Calculated properties

Task: estimate the r2SCAN+rVV10 result for rock-salt LaAs (space group Fm-3m).
Answer: volume 29.4 Å³/atom
Experiment gives LaAs (Fm-3m) a volume of 29.09 Å³/atom (diffraction).

Q: What does r2SCAN+U give for lanthanum tungsten oxide (La2WO6) (space group P-62c)?
A: The Wulff-shape surface energy Σγ_hkl A_hkl/ΣA_hkl is 0.81 J m⁻², the flatness of the crystal's equilibrium form is 1.05, the elongation ratio of the Wulff shape is 1, the sphericity of the equilibrium crystal shape is 0.91 and the formation energy of a 5 nm nanoparticle is -3.164 eV atom⁻¹.

Task: estimate the hybrid DFT (HSE06) result for In2SiO5 (space group C2/c).
Answer: calculated E_g 3.52 eV

Task: estimate the r2SCAN+rVV10 result for the (001) surface of AlSi2O5F (space group P-1).
Answer: ionisation energy I at the semilocal level 8.96 eV and E_vac − E_CBM (semilocal DFT) 2.07 eV